{"formula": "tantalum arsenide", "sg": "I4₁md", "xc": "HSE", "formation energy [eV/atom]": -0.73}
{"formula": "CaMgSe₂", "sg": "P4/mmm", "xc": "DFT-LDA", "volume [Å³/atom]": 22.4}
{"formula": "Al₂GaIr", "sg": "Cmcm", "xc": "HSE", "density of states within about 0.2 eV of the Fermi level [states/eV per atom]": 0.156}
{"formula": "Ni₃Sn", "sg": "P6₃/mmc", "case": "+0.8% isotropic strain within the (101̄0) plane", "xc": "HSE", "volume [Å³/atom]": 12.6, "experimental value": "unstrained Ni3Sn (P63/mmc): volume 12.89 Å³/atom (diffraction)"}
{"formula": "Bi2TeO6", "sg": "Ccce", "xc": "GGA-PBEsol", "electron effective mass [m_e]": 0.53}
{"formula": "wolframite-type nickel molybdate", "xc": "GGA-PBEsol", "remark": "not the ground state", "largest spin moment on one atom [μB]": 1.476, "experimental value": "NiMoO4 (C2/m): ordered moment 1.45 μB (for Ni, 1.5 K, neutron powder diffraction)"}
{"formula": "Nb₂W", "sg": "I4/mmm", "xc": "r²SCAN", "density of states within about 0.2 eV of the Fermi level [states/eV per atom]": 0.955, "mean Fermi velocity [10⁵ m/s]": 5.376, "Drude plasma energy (mean over directions) [eV]": 7.536, "Drude plasma energy (in the basal plane) [eV]": 7.962, "Drude plasma energy (along c) [eV]": 6.602, "resistivity times mean free path, ρλ (mean over directions) [10⁻¹⁶ Ω m²]": 5.845}
{"formula": "AlC₂W₂Zr₃", "sg": "P3m1", "xc": "SevenNet-0 (machine-learned potential)", "formation energy [eV/atom]": -0.30}
{"formula": "Br₅Cs₂MoO", "sg": "I4mm", "xc": "mTASK", "remark": "doubtful", "electron effective mass [m_e]": 2.94}
{"formula": "K3AgCl4", "sg": "Cmmm", "xc": "MACE-MPA-0 (machine-learned potential)", "remark": "doubtful: it relaxed to a cell whose proportions differ from the given one's by over 8%", "formation energy [eV/atom]": -1.66}
{"formula": "CaNbNO2", "sg": "P4mm", "xc": "SevenNet-l3i5 (machine-learned potential)", "volume [Å³/atom]": 14.3}
{"formula": "LaMgAg", "sg": "I4/mmm", "xc": "PET-MAD-S 1.6 (machine-learned potential)", "remark": "doubtful: it relaxed to a cell whose proportions differ from the given one's by over 8%", "shear modulus (Hill average) [GPa]": 18.49, "Young's modulus (Hill average) [GPa]": 49.10, "elastic constant C11 [GPa]": 66.76, "elastic constant C12 [GPa]": 43.90, "elastic constant C13 [GPa]": 35.67, "elastic constant C33 [GPa]": 64.63}
{"formula": "NiRu₃Y₂", "sg": "R3̄m", "xc": "WC", "density of states within about 0.2 eV of the Fermi level [states/eV per atom]": 0.728}
{"formula": "AuTiZn₂", "sg": "P4/mmm", "xc": "MS-PBEl", "formation energy [eV/atom]": -0.29}
{"formula": "Ag₂Au₄Ca₃Mg₃", "sg": "Cm", "xc": "PET-OMat-S (machine-learned potential)", "volume [Å³/atom]": 22.5}
{"formula": "CdMn₂O₆Zr", "sg": "R3", "xc": "OFR2", "magnetic moment [μB/atom]": 0.80}
{"formula": "BaMn₂O₈Sr₂", "sg": "R3m", "xc": "GGA-PBEsol", "formation energy [eV/atom]": -2.37}
{"formula": "Au₂CuInSn₂", "sg": "R3m", "case": "in the AgInAu₂Sn₂ lattice", "xc": "HSEsol", "theoretical band gap [eV]": 0.00}
{"formula": "Ca₂HfO₆Sn", "sg": "C2/m", "xc": "AM05", "volume [Å³/atom]": 12.8}
{"formula": "AlAu₃", "sg": "P4/mmm", "xc": "HSE", "remark": "without LO-TO splitting", "highest zone-center phonon [cm-1]": 163}
{"formula": "hafnium oxide", "sg": "P4₂/nmc", "case": "+3.6% [001]/[110] shear strain", "xc": "r²SCAN", "remark": "without LO-TO splitting", "highest zone-center phonon [cm-1]": 677, "experimental value": "unstrained HfO2 (P21/c): highest zone-centre phonon 773 cm⁻¹ (Raman scattering)"}
{"formula": "Al₂SSe₂", "sg": "Cc", "xc": "HSE", "theoretical band gap [eV]": 3.56}
{"formula": "Al₄NbRhTi₂", "sg": "Pmmm", "xc": "GGA-PBEsol", "lowest optical phonon at the zone centre (negative if imaginary) [cm⁻¹]": 101.2}
{"formula": "ReIr3", "sg": "P63/mmc", "xc": "mBEEF", "volume [Å³/atom]": 13.7}
{"formula": "ordered LiCaBr₁.₅Cl₁.₅", "sg": "P1", "xc": "GGA-PBEsol", "formation energy [eV/atom]": -2.09}
{"formula": "ScY4N5", "sg": "I4/m", "case": "on the lattice of ScIn4N5", "xc": "PET-MAD-S 1.6 (machine-learned potential)", "remark": "without LO-TO splitting", "highest zone-center phonon [cm-1]": 581}
{"formula": "Y2O3", "sg": "C2/m", "xc": "HSE", "theoretical band gap [eV]": 5.75, "experimental value": "Y2O3 (cubic, Ia-3): band gap 5.6 eV"}
{"formula": "CHfZr", "sg": "P3m1", "xc": "PET-OMAD-S (machine-learned potential)", "elastic constant C44 [GPa]": 20.13, "Poisson's ratio (Hill average)": 0.323, "longitudinal speed of sound in a polycrystal [km/s]": 4.452, "transverse speed of sound in a polycrystal [km/s]": 2.275, "elastic Debye temperature [K]": 297.8}
{"formula": "Zn3CdSb8", "sg": "P1", "xc": "HSE", "theoretical band gap [eV]": 1.16}
{"formula": "alumina", "sg": "R3m", "case": "+2.4% isotropic strain within the (101̄0) plane", "xc": "GGA-PBEsol", "volume [Å³/atom]": 9.4, "experimental value": "unstrained Al2O3 (R-3c): volume 8.53 Å³/atom (diffraction)"}
{"formula": "ZrTi2CdIn2", "sg": "I4/mmm", "xc": "GGA-PBEsol", "remark": "without LO-TO splitting", "highest zone-center phonon [cm-1]": 249}
{"formula": "AsCu₃SSe₃", "sg": "R3m", "case": "under an applied pressure of 4 GPa", "xc": "r²SCAN", "density of states within about 0.2 eV of the Fermi level [states/eV per atom]": 0.294}